| formula | symmetry | case | functional | remark | result | measured |
|---|---|---|---|---|---|---|
| MnSnF6 | P-1 | - | hybrid DFT (HSE06) | not the ground state | net magnetic moment 0.62 μB/atom | - |
| GaAl2B2P5 | Cm, No. 8 | - | hybrid DFT (HSE06) | - | volume 16.5 Å³/atom | - |
| NbSi4C5 | I-4, No. 82 | - | hybrid DFT (HSE06) | - | bulk modulus 217 GPa | - |
| Bi4LuYLi6 | C2/m, No. 12 | - | PET-OMAD-S (machine-learned potential) | - | bulk modulus 38 GPa | - |
| Se | R-3, No. 148 | - | AFQMC | - | cohesive energy 2.590 eV/atom | Se (P3121): cohesive energy = 56.7 kcal/mol |
| AuHf4C2P | P-6m2, No. 187 | - | DFT-PBEsol | without LO-TO splitting | highest zone-center phonon frequency 540 cm-1 | - |
| YGa2Si2 | C2/m | - | DFT (r2SCAN) | - | calculated band gap 0.00 eV | - |
| Al4Ni3Pt | Im-3m, No. 229 | - | DFT (r2SCAN) | - | volume 12.5 Å³/atom | - |
| epsilon-Ni3N | - | (10-10) biaxial strain, ε = +1.2% | DFT (r2SCAN) | - | density of states within about 0.2 eV of the Fermi level 0.575 states/eV per atom; energy relative to the unstrained cell 2.595 meV/atom; mean in-plane stress, positive in tension 3.487 GPa | - |
| Al2Co3V | P4/mmm, No. 123 | under uniaxial strain of +2.4% in the [001] direction, other dimensions fixed | DFT-PBEsol | - | net magnetic moment 0.36 μB/atom | - |
| SiGe3O8 | P-4, No. 81 | - | DFT-PBEsol | - | mean electronic relative permittivity 2.670; long-wavelength refractive index (mean over directions) 1.634; birefringence (extraordinary less ordinary index) 0.017 | - |
| InScFr2I6 | Fm-3m, No. 225 | - | DFT-PBEsol | - | hole mass (harmonic mean over directions) 0.489 m_e; shear modulus (Hill average) 5.96 GPa; Young's modulus (Hill average) 15.84 GPa; elastic constant C11 35.87 GPa; elastic constant C12 5.12 GPa | - |
| Na2MnI5Br | I4mm | - | DFT (r2SCAN) | - | lowest optical phonon at the zone centre (negative if imaginary) -34.71 cm⁻¹ | - |
| Ga2O3 | R-3, No. 148 | - | DFT-PBEsol | - | volume 10.2 Å³/atom | Ga2O3 (C2/m): volume = 10.44 Å³/atom (273 K, diffraction) |
| SrLi3 | Pm-3m | - | DFT-PBEsol | doubtful: the cell and its end members may not have kept one structure | energy of mixing from Sr and Li in the Fm-3m structure 108.9 meV/atom | - |
| LuY2Cu | P4/mmm | - | SevenNet-0 (machine-learned potential) | - | shear modulus (Hill average) 12.87 GPa; Young's modulus (Hill average) 35.81 GPa; elastic constant C11 78.72 GPa; elastic constant C12 49.46 GPa; elastic constant C13 43.87 GPa; elastic constant C33 68.15 GPa | - |
| Zn6InZr2 | P6/mmm, No. 191 | - | SG4 | - | formation energy -0.18 eV/atom | - |
| AlCuPdRh | F-43m, No. 216 | - | PET-MAD-S 1.6 (machine-learned potential) | - | lowest optical phonon at the zone centre (negative if imaginary) 174.3 cm⁻¹ | - |
| Bi4SeS3Te2 | Pm, No. 6 | - | DFT (r2SCAN) | doubtful: it includes the strain energy of another functional's geometry | energy of mixing from Bi2Se2Te and Bi2S2Te in the R-3m structure 0.437 meV/atom | - |
| In4WHf | F-43m, No. 216 | - | DFT (r2SCAN) | - | volume 20.9 Å³/atom | - |
| GaInCa6O2 | Fm-3m, No. 225 | - | r²SCAN+SOC | - | calculated band gap 0.00 eV | - |
| InNi3 | Pm-3m, No. 221 | - | hybrid DFT (HSE06) | - | calculated band gap 0.00 eV | InNi3 (P63/mmc): band gap = 0 eV (a metal, no gap) |
| Ti2YN3 | P-3m1, No. 164 | - | rev-vdW-DF2 | - | density of states within about 0.2 eV of the Fermi level 0.349 states/eV per atom | - |
| 2H-SnS2 | P-3m1 | +2.25% shear strain between [0001] and [11-20] | r²SCAN+D3(BJ) | - | energy relative to the unstrained cell 0.339 meV/atom; shear stress 0.210 GPa | - |